Computed values

At the LDA level, ordered Ba0.5Sr0.5TiO3 [#123] (remark: doubtful: the cells may differ in a second way, such as a distortion that only some of them made, so their differences needn't come from the stated change) shows a volume of 11.9 Å³ per atom.
Measurements on Pt (Fm-3m) find a volume of 15.08 Å³/atom (diffraction). At the PBEsol level, Pt [Fm-3m] shows a volume of 15.0 Å³ per atom.
At the MACE-MPA-0 (machine-learned potential) level, ErP2 [#191] shows a volume of 17.7 Å³ per atom.
In experiments on ZnS (F-43m), the volume is 20.51 Å³/atom (diffraction). According to PBEsol+U, zinc-blende ZnS [F-43m] has a volume of 19.5 Å³ per atom.
According to PET-OMat-S (machine-learned potential), ordered Ga0.5In0.5As0.5Sb0.5 [#12] has a volume of 23.7 Å³ per atom.
At the PBE level, MoNbN2 [P-6m2] shows a volume of 10.4 Å³ per atom.
According to PET-OMAD-S (machine-learned potential), GeSi2N4 [#6] (P = 6 GPa) has a volume of 10.8 Å³ per atom.
At the PBE level, CoAl3Cu2 [#99] (P = 1.5 GPa) shows a volume of 13.5 Å³ per atom.
When unstrained CaSO4 (Cmcm) is measured, the volume is 12.73 Å³/atom (diffraction). According to PET-OMAD-S (machine-learned potential), anhydrite (CaSO4) [#63] (under biaxial strain of +0.5% in the (100) plane) has a volume of 12.7 Å³ per atom.
According to PBEsol, TiSn3O6 [#123] has a volume of 12.6 Å³ per atom.
According to PBEsol, CoNi2Si6 [#139] (P = 3 GPa) has a volume of 12.5 Å³ per atom.
Experiment gives CsPbI2Br (P21/m) a volume of 48.16 Å³/atom (295 K, diffraction). At the LDA level, CsPbI2Br [#123] shows a volume of 44.1 Å³ per atom.